Simulation summary

DFT-PBEsol predicts that PbAg2SiSe2Te2 in #5 has a formation enthalpy of -0.19 eV per atom.
DFT-r2SCAN gives In3Ag3Y3SrBa2 in #44 a formation enthalpy of -0.32 eV per atom.
DFT-HSE06 gives AlCu7 in #225 a formation enthalpy of -0.10 eV per atom.
DFT-HSE06 gives Si4CSn2Ge in #1 (remark: doubtful: it includes the strain energy of another functional's geometry) a formation enthalpy of 0.41 eV per atom.
LAK predicts that SnMg2Se4 in #227 has a formation enthalpy of -0.91 eV per atom.
MACE-MPA-0 (machine-learned potential) gives RuCoCaSiGe in #99 a formation enthalpy of -0.55 eV per atom.
rSCAN predicts that β-Fe2PO5 (remark: not the ground state) has a formation enthalpy of -2.03 eV per atom.
N12 predicts that VTiHf4 in #38 has a formation enthalpy of 0.11 eV per atom.
DFT-r2SCAN gives ordered AuAlSe0.5Te1.5 in #5 a formation enthalpy of -0.40 eV per atom.
DFT-r2SCAN gives InBP2 in #156 a formation enthalpy of 0.07 eV per atom.
MACE-MPA-0 (machine-learned potential) predicts that ZrPbSe3 in #38 has a formation enthalpy of -0.84 eV per atom.
N12 gives Ru7Ag in #225 a formation enthalpy of 0.38 eV per atom.
Measurements on UAs (Fm-3m) find a formation enthalpy of -234.3 kJ/mol (298.15 K, National Bureau of Standards selected thermochemical value). DFT-r2SCAN predicts that B2 UAs has a formation enthalpy of -0.95 eV per atom.
DFT-HSE06 gives AlHg4Hf5 in #123 a formation enthalpy of -0.15 eV per atom.
MACE-MPA-0 (machine-learned potential) predicts that Cs6OSe2 in P-3m1 has a formation enthalpy of -1.03 eV per atom.
WC gives Ga3Co4Cr in #123 a formation enthalpy of -0.18 eV per atom.
PET-OMat-S (machine-learned potential) gives ordered Cs2MgSn0.5Si0.5 in #38 a formation enthalpy of -0.05 eV per atom.
DFT-r2SCAN gives ordered Si0.25Ge0.75 in #115 a formation enthalpy of 0.01 eV per atom.
DFT (LDA) predicts that Hf3Mn2Ag in P4/mmm has a formation enthalpy of -0.16 eV per atom.
DFT-r2SCAN predicts that Ta4P5 in #87 has a formation enthalpy of -0.58 eV per atom.
r2SCAN+D3(BJ) predicts that C18H12Cl4 in #2 has a formation enthalpy of -0.07 eV per atom.
DFT-r2SCAN predicts that Zn2BeMgO4 in #121 has a formation enthalpy of -2.27 eV per atom.
DFT-r2SCAN predicts that Al2ZnPt5 in #65 has a formation enthalpy of -0.84 eV per atom.
DFT-r2SCAN predicts that TiZnCl6 in #148 has a formation enthalpy of -1.55 eV per atom.